Computed values

Crystal & Symmetry & Case & experiment & Theory & Result \\
\hline
hexagonal KMo$_3$S$_6$ & P$\bar{6}$2m & - & - & r2SCAN+rVV10 & density ρ 3.93 g/cm3; decomposition energy (negative if stable) 49 meV per atom; energy of cohesion 4.74 eV atom⁻¹; density of states at the Fermi level 0.71 per eV per atom \\
hexagonal ordered Hf$_2$Te$_{0.5}$Se$_{0.5}$ & P$\bar{6}$m2 & - & - & r²SCAN & formation energy -0.71 eV atom⁻¹ \\
monoclinic Hg$_2$Mn$_4$P$_6$Sr$_3$ & C2/m & - & - & r2SCAN+rVV10 & net magnetic moment μ 0.00 μB per atom \\
trigonal ordered NiHfSe$_{0.5}$S$_{1.5}$ & P3m1 & - & - & HSE & calculated E$_g$ 0.69 eV \\
inverse trirutile Cr$_2$O$_6$W & P4$_2$/mnm & - & - & r2SCAN+U & minimum zone-centre optical phonon frequency over the two magnetic orderings 94 cm-1; spin-phonon frequency shift Δω at Γ 16 cm-1 \\
monoclinic InO$_4$Ta & - & - & - & HSE & net magnetic moment μ 0.00 μB per atom \\
tetragonal BaCaSe & P4/nmm & - & - & r²SCAN & density ρ 3.56 g/cm3; energy of cohesion 3.76 eV atom⁻¹ \\
rhombohedral B$_2$BaGeO$_6$ & R$\bar{3}$ & temperature: 300 & - & Boltzmann equation in PET-MAD (on a structure that the potential relaxed and DFT didn't) & Λ at κ$_{cum}$/κ$_L$ = 0.5 (MLP-based phonon BTE, 300 K) 22.0 nm \\
orthorhombic Br$_6$Cd$_2$Hg & C222 & - & - & HSE & calculated minimum direct band gap 3.08 eV \\
tetragonal InRbTe$_2$ & I4/mcm & - & - & HSE & calculated minimum direct band gap 2.17 eV; calculated electronic band gap E$_g$ with SOC included 1.58 eV \\
hexagonal PPb$_3$Zr$_5$ & P6$_3$/mcm & - & - & GGA-PBEsol & fully quasi-harmonic average linear thermal expansivity at 300 K using the PBEsol functional 10.3 ppm/°C; proportion of the expansion from γ > 0 modes offset by γ < 0 modes at 300 K in PBEsol 0.0 % \\
2H ε-GaSe & - & - & formation enthalpy = -159 kJ/mol (298 K) & rev-vdW-DF2 & formation energy -0.56 eV atom⁻¹ \\